ZrTaC2 (110) surface (P4/mmm), film 6.9 angstroms in thickness
functional: PBE
surface energy: 1.4 J/m²

Mg3Cd3Zn6Se11S (P31m)
functional: PET-MAD-S 1.6 (machine-learned potential)
energy of formation: -1.0 eV per atom

ordered Mg0.5Zn0.5O (R-3m), Ag on the Mg site (Ag_Mg), 1 of 7 replaced
functional: PBE
net spin moment of the cell: 1 μB
largest spin moment on one atom: 0.334 μB

LaGdPt2Bi2 (P-4m2)
functional: PBEsol
largest spin moment on one atom: 7.097 μB

TaNbO5 (Cm), (010) surface, 9.6 Å film
functional: vdW-DF-C09
electron affinity: 4.1 eV

Ba2RuSnO6 (P4/mmm)
functional: HSE06
remark: doubtful
largest spin moment on one atom: 1.130 μB

rock-salt HfN (Fm-3m), (001) surface, 11.3 Å film
functional: PBE
work function: 2.2 eV
experiment: HfN (Fm-3m): work function 3.7 eV

BaSi (Cmcm), (100) surface, 9.9 Å film
functional: PBE
remark: doubtful: it includes the strain energy of another functional's geometry
surface energy: 0.7 J/m²

TaNbN (P3m1)
functional: rev-vdW-DF2
density of states within about 0.2 eV of the Fermi level: 0.376 states/eV per atom
mean Fermi velocity: 6.495 10⁵ m/s

ScNbCo2Sb2 (11-20) surface (R3m), film 6.3 angstroms in thickness
functional: LDA
surface energy: 2.1 J/m²

NbSe2 (P63/mmc), sheet, 1 layer
functional: r²SCAN
work function: 5.6 eV
experiment: NbSe2 (P63/mmc): work function 5.9 eV

Si2GeO6 (C2)
functional: PBEsol
remark: doubtful
hole mass (harmonic mean over directions): 3.427 m_e

Ca4Se3SO12 (Pm)
functional: MACE-MPA-0 (machine-learned potential)
shear modulus (Hill average): 28.17 GPa
Young's modulus (Hill average): 73.82 GPa
highest zone-centre vibration of the computed cell: 843.3 cm⁻¹
energy of mixing from CaSeO3 and CaSO3 in the Pnma structure: 4.708 meV/atom
Poisson's ratio (Hill average): 0.310
longitudinal speed of sound in a polycrystal: 5.428 km/s

cubic sodium thioantimonate
functional: r²SCAN+D3(BJ)
mean electronic relative permittivity: 4.366
long-wavelength refractive index (mean over directions): 2.090
birefringence (extraordinary less ordinary index): 0.000

rubidium graphite (10-10) surface (P6/mmm), film 4.3 angstroms in thickness
functional: PBE
density of states within about 0.2 eV of the Fermi level: 0.202 states/eV per atom

ordered RuGe0.5Si0.5 (010) surface (Pmn21), film 11.7 angstroms in thickness
functional: PET-OMAD-S (machine-learned potential)
surface energy: 2.2 J/m²

MgSc2Ga2 (P4/mbm), Pb substituting for Mg, 1 in 6
functional: r²SCAN
remark: doubtful: it includes the strain energy of another functional's geometry
substitution energy: 0.0 eV

InAl2 (10-10) surface (P-3m1), film 10.6 angstroms in thickness
functional: PBEsol
density of states within about 0.2 eV of the Fermi level: 0.423 states/eV per atom

2H-tin disulfide (P-3m1), two-dimensional (2D) nanosheet, 3-layer slab
functional: HSE06@PBE
calculated band gap: 2.3 eV
experiment: SnS2 (P-3m1): band gap 2.27 eV (monolayer)

ordered Cd0.5Mg0.5Ga2O4 (F-43m)
functional: LDA
volume: 11 Å³ per atom

lithium tetrabromoaluminate (Cmmm)
functional: HSE06
calculated widest gap near the Fermi level: 3.718 eV
calculated gap between filled and empty levels: 3.718 eV

In2GaPAs2 (P3m1)
functional: PBE
remark: doubtful
elastic constant C44: 26.65 GPa
Poisson's ratio (Hill average): 0.278
Vickers hardness (empirical estimate): 4.344 GPa
longitudinal speed of sound in a polycrystal: 4.327 km/s
transverse speed of sound in a polycrystal: 2.400 km/s
elastic Debye temperature: 266.6 K

VSnS2Se2 (C2/m)
functional: PBE+D3(BJ)
mean spacing of the layers: 5.643 Å

SnGeSi4 (Imm2)
functional: HSE06@PBE
calculated band gap: 0.9 eV